formula  space group  theory  result  expt.
SnF<sub>4</sub> (tin(IV) fluoride)  I4/mmm, tetragonal  vdW-DF2  calculated direct band gap 2.97 eV  -
AgGaTe2  I-42d  revPBE  volume per atom 32.6 Å³/atom  volume 29.51 Å³/atom (diffraction)